Computed values

In experiments on Si0.5Ge0.5 (diamond-type random alloy, Fd-3m), the highest zone-centre phonon is 490 cm⁻¹ (film, 300 K, Raman scattering). Within GFN1-xTB (tight binding), wurtzite SiGe (space group P63mc) (-4.5% uniaxial strain along [11-20], other dimensions held) (remark: without LO-TO splitting) is found to have a highest phonon wavenumber at q = 0 (without LO–TO splitting) of 366 1/cm. orthorhombic TbCo2Si (space group Pnma) was studied in PBE, where its a equals 6.917 angstrom, its b-axis length equals 6.407 angstrom and its c-axis lattice parameter equals 5.407 angstrom. Within rev-vdW-DF2, Hf$_2$MoRu$_3$Si$_3$ (space group No. 38) (remark: doubtful: the average over energy may be far from the value at the Fermi level itself, and can even change the other way) is found to have a density of states N(E) averaged over approximately E$_F$ ± 0.2 eV of 0.593 states/eV per atom. Ir$_2$Se$_3$Te (space group No. 156) was studied in PBE, where its calculated VBM–CBM gap equals 0.00 eV. Within PBE+D2, ZnSnO$_2$ (space group No. 99) (at p = 6 GPa) is found to have an electron effective mass of 0.43 mₑ. Al2PSb (space group R3m) (at 8 GPa) was studied in PBE (remark: without LO-TO splitting), where its highest phonon wavenumber at q = 0 (without LO–TO splitting) equals 459 1/cm. Within HSEsol, Al$_5$As$_4$Sb (space group No. 119) ((001) biaxial strain, ε = +1%) is found to have a calculated VBM–CBM gap of 1.76 eV. HfPtS4 (space group P2/m) (-0.8% uniaxial strain along [001]) was studied in PBE+D3(BJ), where its hole conductivity effective mass (directional harmonic mean) equals 0.550 mₑ, its E$_{strain}$ equals 0.414 meV/atom and its longitudinal stress in uniaxial tension (+) or compression (−) equals -0.728 GPa.